{"formula": "TaNb2Ag6In3", "sg": "Cmmm", "xc": "HISS", "V/N [Å³ per atom]": 18.5}
{"formula": "CuHg2GaTe2SeS", "sg": "P1", "xc": "r²SCAN", "V/N [Å³ per atom]": 27.3}
{"formula": "CaPtCu4", "sg": "P-6m2, #187", "xc": "TM", "V/N [Å³ per atom]": 15.1}
{"formula": "SrZnPd2Ga", "sg": "I-4m2", "xc": "r2SCAN+rVV10", "V/N [Å³ per atom]": 19.9}
{"formula": "BiSbS2Br2", "sg": "P-1, #2", "xc": "LDA", "V/N [Å³ per atom]": 25.7}
{"formula": "MgTiCu4In2", "sg": "P4/mmm", "xc": "HSEsol", "V/N [Å³ per atom]": 15.0}
{"formula": "ZnWSe4", "sg": "C2/c, #15", "xc": "rVV10", "V/N [Å³ per atom]": 25.9}
{"formula": "In3BiO7", "sg": "Cmcm, #63", "xc": "r²SCAN", "V/N [Å³ per atom]": 12.8}
{"formula": "lanthanum oxyiodide", "sg": "P4/nmm, #129", "xc": "PET-OMat-S+D3(BJ) (machine-learned potential)", "V/N [Å³ per atom]": 25.7, "lab value": "volume = 26.12 Å³/atom (diffraction)"}
{"formula": "Cr3PtN", "sg": "Pm-3m, #221", "xc": "r²SCAN", "remark": "not the ground state; doubtful", "V/N [Å³ per atom]": 11.0}
{"formula": "anti-rutile dititanium nitride", "case": "(110) plane strained biaxially by -2%", "xc": "r²SCAN", "V/N [Å³ per atom]": 11.9, "lab value": "unstrained Ti2N (P42/mnm): volume = 12.37 Å³/atom (diffraction)"}
{"formula": "MoZnB4", "sg": "Immm, #71", "xc": "HSE", "V/N [Å³ per atom]": 8.8}
{"formula": "ordered Sc0.5Al0.5N", "sg": "Pmmn, #59", "xc": "PET-OMat-S (machine-learned potential)", "V/N [Å³ per atom]": 10.1}
{"formula": "Cu5AuIn2", "sg": "I4/mmm", "xc": "r²SCAN", "V/N [Å³ per atom]": 14.7}
{"formula": "Al7P4Sb2As", "sg": "P1, #1", "xc": "r2SCAN+SOC", "V/N [Å³ per atom]": 23.1}
{"formula": "MoCo3Si4", "sg": "R3, #146", "xc": "r²SCAN", "V/N [Å³ per atom]": 11.8}
{"formula": "ordered CdTe0.25Se0.75", "sg": "P-43m, #215", "xc": "OFR2", "V/N [Å³ per atom]": 29.6}
{"formula": "ordered Hf0.75Zr0.25N", "sg": "P4/mmm, #123", "xc": "MACE-MPA-0 (machine-learned potential)", "V/N [Å³ per atom]": 11.8}
{"formula": "TiAgB", "sg": "Cmcm, #63", "case": "(100) plane strained biaxially by -1.2%", "xc": "TM", "V/N [Å³ per atom]": 12.2}
{"formula": "PbSn4Te5", "sg": "C2/m, #12", "xc": "GGA-PBEsol", "V/N [Å³ per atom]": 31.5}
{"formula": "SiSO", "sg": "I212121", "xc": "r²SCAN", "V/N [Å³ per atom]": 18.5}
{"formula": "Au2HgSiS3Te", "sg": "Cm, #8", "case": "(001) plane strained biaxially by +2.25%", "xc": "SCAN+rVV10", "V/N [Å³ per atom]": 24.1}
{"formula": "Zn2Si", "sg": "P-3m1", "xc": "LDA", "V/N [Å³ per atom]": 13.9}
{"formula": "Cu3Au-type PdCu3", "case": "under 1.5 GPa", "xc": "HSE", "V/N [Å³ per atom]": 12.7, "lab value": "PdCu3 (Pm-3m) at ambient pressure: volume = 12.56 Å³/atom (diffraction)"}
{"formula": "Pd2Cd5Au", "sg": "Cmmm", "xc": "LDA", "V/N [Å³ per atom]": 17.1}
{"formula": "TiF2Cl2", "sg": "P2/c", "case": "at 4.5 GPa", "xc": "optPBE-vdW", "V/N [Å³ per atom]": 17.1}
{"formula": "BaSnF4", "sg": "P4/mmm", "xc": "r²SCAN", "V/N [Å³ per atom]": 18.2}
{"formula": "Ti3Co2Cu", "sg": "P-3m1, #164", "xc": "r²SCAN", "V/N [Å³ per atom]": 13.7}
{"formula": "Rh3ZnGa2", "sg": "P4/mmm, #123", "xc": "r2SCAN+SOC", "V/N [Å³ per atom]": 13.4}
{"formula": "TiAgF6", "sg": "P-1", "case": "+0.5% biaxial strain in the (001) plane", "xc": "HSE", "V/N [Å³ per atom]": 15.8, "lab value": "unstrained TiAgF6 (P-1): volume = 14.10 Å³/atom (diffraction)"}
{"formula": "Sc6InGa2S3", "sg": "C2/m, #12", "xc": "GGA-PBEsol", "V/N [Å³ per atom]": 19.1}
{"formula": "MgTiPtIr", "sg": "F-43m, #216", "xc": "r2SCAN+SOC", "V/N [Å³ per atom]": 15.1}